Calculated properties

WCoGe in P6$_3$mc, on the lattice of NbCoGe by PBEsol => N(E) within ~0.2 eV of E$_F$ 1.034 states/eV per atom, free-carrier plasma energy averaged over all directions 2.817 eV, ab-plane unscreened plasma frequency 1.935 eV, c-axis unscreened plasma energy 4.039 eV, orientation-averaged ρλ product 14.94 10⁻¹⁶ Ω m², ρλ perpendicular to the c-axis 25.25 10⁻¹⁶ Ω m²
HfFe$_5$ in F$\bar{4}$3m, +3.6% uniaxial strain along [110] by OFR2 => N(E) within ~0.2 eV of E$_F$ 0.573 states/eV per atom, degree of spin polarisation around E$_F$ -17.83 %, largest local magnetic moment (spin contribution) 2.954 μ_B
V2MoIr in P4/mmm by LDA => N(E) within ~0.2 eV of E$_F$ 1.114 states/eV per atom, mean Fermi velocity ⟨v$_F$⟩ 3.113 10⁵ m/s
1T-vanadium ditelluride in P$\bar{3}$m1 by HSE06+D3(BJ) => N(E) within ~0.2 eV of E$_F$ 0.385 states/eV per atom, degree of spin polarisation around E$_F$ 44.27 %, largest local magnetic moment (spin contribution) 1.832 μ_B
Al4N3As in Pmm2 by PBEsol => N(E) within ~0.2 eV of E$_F$ 0.106 states/eV per atom
PtAs in P$\bar{3}$m1 by rev-vdW-DF2 => N(E) within ~0.2 eV of E$_F$ 0.369 states/eV per atom, mean Fermi velocity ⟨v$_F$⟩ 8.907 10⁵ m/s
LaYRu2Co2B4 in C222 by PBEsol => N(E) within ~0.2 eV of E$_F$ 0.301 states/eV per atom
MgZnY in P$\bar{6}$2m by WC => N(E) within ~0.2 eV of E$_F$ 0.995 states/eV per atom
NbAu$_6$Ga in P4/mmm by HSE06 => N(E) within ~0.2 eV of E$_F$ 0.573 states/eV per atom
AuSi in Immm, on the lattice of CuSi by HSE06 => N(E) within ~0.2 eV of E$_F$ 0.158 states/eV per atom, mean Fermi velocity ⟨v$_F$⟩ 9.284 10⁵ m/s
NbCo$_2$Cu in Fm$\bar{3}$m, +0.75% biaxial strain in the (001) plane by mBEEF => N(E) within ~0.2 eV of E$_F$ 0.330 states/eV per atom, mean Fermi velocity ⟨v$_F$⟩ 3.204 10⁵ m/s, strain energy per atom 0.548 meV per atom, direction-averaged in-plane stress σ$_{ip}$ (positive for tension) 1.149 GPa
MoCu in Amm2, on the lattice of MoAg by HSE06 => N(E) within ~0.2 eV of E$_F$ 0.483 states/eV per atom
MgPbCdCuTe$_4$ in P2/m by TASK => N(E) within ~0.2 eV of E$_F$ 0.453 states/eV per atom
PtNi in R-3m by PBEsol => N(E) within ~0.2 eV of E$_F$ 1.469 states/eV per atom, mean Fermi velocity ⟨v$_F$⟩ 3.365 10⁵ m/s, degree of spin polarisation around E$_F$ -64.02 %, largest local magnetic moment (spin contribution) 0.777 μ_B; vs measured: Ni0.5Pt0.5 (alloy, Fm-3m): ordered moment = 0.28 μB (for Ni, magnetic diffuse neutron scattering)
MgZr2Au in P4mm, on the lattice of MgZr2Rh by PBEsol => N(E) within ~0.2 eV of E$_F$ 0.571 states/eV per atom, mean Fermi velocity ⟨v$_F$⟩ 4.072 10⁵ m/s, free-carrier plasma energy averaged over all directions 3.862 eV, ab-plane unscreened plasma frequency 3.851 eV, c-axis unscreened plasma energy 3.885 eV, orientation-averaged ρλ product 15.64 10⁻¹⁶ Ω m²
NaRhF6 in R-3, rhombohedral by PBEsol => N(E) within ~0.2 eV of E$_F$ 0.918 states/eV per atom, degree of spin polarisation around E$_F$ -100 %, largest local magnetic moment (spin contribution) 1.033 μ_B
Hf4RhCu in P4/mmm by LDA+SOC => N(E) within ~0.2 eV of E$_F$ 0.594 states/eV per atom
HfAl$_5$ in Cmmm by PBEsol => N(E) within ~0.2 eV of E$_F$ 0.528 states/eV per atom
PdAg4Sn in C2/m by HSE06 => N(E) within ~0.2 eV of E$_F$ 0.250 states/eV per atom
RbMnSe$_2$ in I$\bar{4}$m2 by rev-vdW-DF2+SOC => N(E) within ~0.2 eV of E$_F$ 0.466 states/eV per atom, largest local magnetic moment (spin contribution) 3.740 μ_B, largest orbital moment magnitude on any atom 0.040 μ_B
molybdenum in Im$\bar{3}$m, +1% uniaxial strain along [110] by PBEsol => N(E) within ~0.2 eV of E$_F$ 0.620 states/eV per atom, mean Fermi velocity ⟨v$_F$⟩ 8.019 10⁵ m/s, free-carrier plasma energy averaged over all directions 8.767 eV, orientation-averaged ρλ product 5.954 10⁻¹⁶ Ω m², strain energy per atom 1.665 meV per atom, σ (uniaxial, tension positive) 3.265 GPa; vs measured: Mo (Im-3m): product of resistivity and mean free path = 6.2 10⁻¹⁶ Ω m² (film, 295 K, by Fuchs' model, Fuchs-Sondheimer fit of resistivity against thickness); unstrained Mo (Im-3m): plasma energy = 7.46 eV (Drude fit by eye to infrared optical constants)
Nb$_3$Mo$_3$AgAl in R3 by BEEF-vdW => N(E) within ~0.2 eV of E$_F$ 1.117 states/eV per atom
Ir$_2$Ga$_3$ in P$\bar{3}$m1 by r2SCAN => N(E) within ~0.2 eV of E$_F$ 0.494 states/eV per atom
MgMo2Rh3 in P4/mmm by PBEsol => N(E) within ~0.2 eV of E$_F$ 0.644 states/eV per atom, VRH shear modulus G 112.7 GPa, E$_{Hill}$ 286.4 GPa, stiffness matrix element C11 428.9 GPa, stiffness matrix element C12 85.79 GPa, stiffness matrix element C13 147.8 GPa
Al$_3$ZnIn$_2$ in P4/mmm by LDA (remark: doubtful) => N(E) within ~0.2 eV of E$_F$ 0.394 states/eV per atom
Ir2Rh2Cu in Cm by r2SCAN => N(E) within ~0.2 eV of E$_F$ 0.939 states/eV per atom
W$_2$Al in P$\bar{3}$m1 by r2SCAN => N(E) within ~0.2 eV of E$_F$ 0.479 states/eV per atom, mean Fermi velocity ⟨v$_F$⟩ 6.168 10⁵ m/s, free-carrier plasma energy averaged over all directions 6.115 eV, ab-plane unscreened plasma frequency 6.385 eV, c-axis unscreened plasma energy 5.536 eV, orientation-averaged ρλ product 9.597 10⁻¹⁶ Ω m²
BaGa$_3$In in I4mm by HISS => N(E) within ~0.2 eV of E$_F$ 0.226 states/eV per atom
InSn7 in I-42m by AM05 => N(E) within ~0.2 eV of E$_F$ 0.449 states/eV per atom
Ta$_2$WTi in Fm$\bar{3}$m, on the lattice of Ta2WCu by r2SCAN => N(E) within ~0.2 eV of E$_F$ 1.317 states/eV per atom, mean Fermi velocity ⟨v$_F$⟩ 4.998 10⁵ m/s
SrZn$_2$SnGe in I4mm, on the lattice of SrZn2GaGe by LDA => N(E) within ~0.2 eV of E$_F$ 0.340 states/eV per atom
La2Ge2Te in R-3m by r2SCAN+SOC => N(E) within ~0.2 eV of E$_F$ 0.378 states/eV per atom